{"formula": "Al5InP6", "sg": "Cm, monoclinic", "case": "in the GaAl5P6 lattice", "xc": "rSCAN", "m_h* (harmonic average over directions) [m0]": 0.451}
{"formula": "ordered Ta0.5Nb0.5Co2", "sg": "P-6m2, hexagonal", "case": "biaxially strained by +1% in the (0001) plane", "xc": "DFT (PBEsol)", "V/N [Å³/atom]": 12}
{"formula": "TiZrHfN3", "sg": "Imm2, orthorhombic", "xc": "SevenNet-l3i5 (machine-learned potential)", "E_f [eV atom⁻¹]": -1.7}
{"formula": "SnZrS4", "sg": "P-3m1", "xc": "r2SCAN+D3(BJ)", "V/N [Å³/atom]": 23}
{"formula": "LiPd", "sg": "R-3m", "xc": "SevenNet-l3i5 (machine-learned potential)", "E_f [eV atom⁻¹]": -0.4}
{"formula": "InGaAlP3", "sg": "Imm2", "xc": "DFT (PBEsol)", "m_h* (harmonic average over directions) [m0]": 0.217}
{"formula": "ordered ZnS0.5Se0.5", "sg": "P3m1, trigonal", "xc": "r2SCAN meta-GGA", "electron effective mass [m0]": 0.16}
{"formula": "CdF2", "case": "sheet", "xc": "PBE0@PBE", "computed energy gap [eV]": 6.7}
{"formula": "NiNa2Cl4", "sg": "I41/amd, tetragonal", "case": "treated as non-magnetic", "xc": "DFT (PBE)", "remark": "doubtful", "DOS within ~0.4 eV of E_F [states/eV per atom]": 0.934}
{"formula": "FeAs4", "sg": "C2/c, monoclinic", "case": "biaxially strained by +3% in the (100) plane", "xc": "DFT (PBEsol)", "V/N [Å³/atom]": 19}
{"formula": "ordered GaP0.25As0.75", "sg": "Amm2, orthorhombic", "case": "biaxially strained by -3% in the (001) plane", "xc": "DFT (PBEsol)", "m_h* (harmonic average over directions) [m0]": 0.120, "strain energy per atom [meV atom⁻¹]": 16.06, "average in-plane stress (tensile positive) [GPa]": -4.054}
{"formula": "AuRb", "sg": "Pm-3m, cubic", "case": "biaxially strained by -3% in the (001) plane", "xc": "revPBE", "V/N [Å³/atom]": 35, "experiment": "unstrained AuRb (Pm-3m): volume 34.41 Å³/atom (293 K, diffraction)"}